First-principles data

Task: estimate the DFT-r2SCAN result for Sr4Sn3O10 (I4/mmm) (+2.4% biaxial strain in the (100) plane, other dimensions held).
Answer: calculated smallest direct gap 2.539 eV

Task: estimate the rVV10 result for tetragonal FePd₂Zn (I4/mmm) (FM configuration).
Answer: cell volume per atom 14.5 Å³ per atom

Q: What does evGW0@PBEsol give for triclinic Cd₃Hg₅O₈ (P1)?
A: The calculated band gap Eg is 1.39 eV.

Task: estimate the PET-OMat-S (machine-learned potential) result for Hf7P3 (P63mc).
Answer: cell volume per atom 18.7 Å³ per atom

Task: estimate the PET-OMat-S (machine-learned potential) result for orthorhombic Ru₃PtPdNi₇ (Fmmm) (remark: without LO-TO splitting).
Answer: highest Γ-point phonon frequency 267 cm⁻¹

Q: What does DFT-r2SCAN give for orthorhombic Cs₄Mg₂Cd₂BiSb₃ (Fmm2) (1.5 GPa)?
A: The mh* (harmonic average over directions) is 0.383 m_e.

Q: What does MACE-MPA-0 (machine-learned potential) give for La2NiGa10 (I4/mmm)?
A: The cell volume per atom is 19.5 Å³ per atom.

In the lab, HfTiO4 (columbite-type (alpha-PbO2), disordered cations, Pbcn) shows a bulk modulus of 147 GPa (ceramic, 300 K, high-pressure x-ray diffraction).
Task: estimate the DFT-r2SCAN result for HfTiO4 (Cmmm).
Answer: K0 236 GPa

Task: estimate the revTPSS result for orthorhombic Hf₂SiGe (Pmmm) (remark: doubtful: it includes the strain energy of another functional's geometry).
Answer: E_form -0.57 eV per atom

Task: estimate the DFT (LDA) result for monoclinic Pb₅CdSn₂Te₈ (Cm) (remark: doubtful: it includes the strain energy of another functional's geometry).
Answer: E_form -0.32 eV per atom

Task: estimate the DFT-r2SCAN result for monoclinic La₄PtPS₂ (P2/m).
Answer: calculated band gap Eg 0.00 eV

Task: estimate the DFT-PBEsol result for tetragonal K₃Ca₂F₇ (I4/mmm).
Answer: cell volume per atom 17.8 Å³ per atom

Q: What does vdW-DF-C09 give for rhombohedral Li₇TaO₆ (R3) (+4.5% [112̄0]/[11̄00] shear strain)?
A: The calculated band gap Eg is 4.37 eV.

Q: What does DFT-r2SCAN give for monoclinic La₂Pd₅PtSi (Cm) (in the unit cell of Y₂Pd₅PtSi)?
A: The average distance from each atom to its closest neighbor is 2.499 Å and the average distance from the La site to its 15 nearest neighbors is 3.160 Å.

Task: estimate the mBJ result for triclinic C₁₀H₁₂O₈ (P1̄).
Answer: electron band mass 8.65 m_e

Task: estimate the SevenNet-l3i5+D3(BJ) (machine-learned potential) result for α-krypton difluoride (2 GPa) (remark: without LO-TO splitting).
Answer: highest Γ-point phonon frequency 479 cm⁻¹

Q: What does DFT-PBEsol give for GaAl5As6 (Pmm2) (at 0.5 GPa)?
A: The low-frequency dielectric constant is 12.1.

Task: estimate the PET-OMat-S (machine-learned potential) result for Mn3Fe2Co2 (Fmmm) (+0.8% uniaxial strain along [001]).
Answer: cell volume per atom 11.3 Å³ per atom

Task: estimate the DFT-HSE06 result for Cu4IrNiAl6 (P4mm).
Answer: electronic DOS in a window of about ±0.4 eV centered on the Fermi energy 0.211 states/eV per atom

Q: What does mBJ give for zinc-blende magnesium selenide (F4̄3m) (+3% isotropic strain within the (001) plane)?
A: The optical transition energy (median) is 7.276 eV.

Q: What does DFT-r2SCAN give for Zr5Si4 (R-3m) (+1.5% biaxial strain in the (0001) plane)?
A: The cell volume per atom is 20.5 Å³ per atom.

Q: What does rev-vdW-DF2 give for triclinic C₃H₅NS₂ (P1̄) (6 GPa)?
A: The calculated smallest direct gap is 2.279 eV.

Experiment gives unstrained Co0.25Pt0.75 (Pm-3m) a saturation moment per atom of 0.61 μB.
Task: estimate the LDA (VWN) result for cubic CoPt₃ (Pm3̄m) (+1% strain along [001], no Poisson relaxation).
Answer: magnetization M 0.69 Bohr magnetons per atom

Task: estimate the DFT-HSE06 result for Pb5Se2S2Te (Immm) (on the lattice of Ba5Se2S2Te).
Answer: calculated smallest direct gap 1.101 eV

Q: What does rev-vdW-DF2 give for Sb2Se2S (R3m) (remark: without LO-TO splitting)?
A: The highest Γ-point phonon frequency is 245 cm⁻¹.

Task: estimate the DFT-r2SCAN result for triclinic C₁₄H₁₂O₈S₄ (P1̄) (ε_[100] = +1.2%, uniaxial).
Answer: mh* (harmonic average over directions) 2.201 m_e

Task: estimate the DFT-HSE06 result for orthorhombic PtPd₂Al (Fmmm) (remark: doubtful: it includes the strain energy of another functional's geometry).
Answer: E_form -0.82 eV per atom

Task: estimate the WC result for tetragonal La₂MoO₆ (I4̄2m).
Answer: E_form -3.04 eV per atom

Q: What does SCAN give for tetragonal Pd₂AuTl (P4₂/mmc) (remark: doubtful: it includes the strain energy of another functional's geometry)?
A: The E_form is -0.14 eV per atom.

Task: estimate the DFT-HSE06 result for orthorhombic Cu₂CdGeS₂Te₂ (Fmm2) (ε_[001] = +0.75%, uniaxial).
Answer: cell volume per atom 24.3 Å³ per atom

Task: estimate the GLLB-SC result for monoclinic BaSBr (C2/m).
Answer: mh* (harmonic average over directions) 2.858 m_e

Experimentally, CdTiO3 (orthorhombic, Pnma) has a density of 6.5 g/cm³ (298 K).
Task: estimate the DFT-r2SCAN result for CdTiO3 (I4/mcm).
Answer: unit cell dimension a 5.386 Å, c-axis length 7.679 Å, density 6.211 g/cm3 and average distance from each atom to its closest neighbor 2.031 Å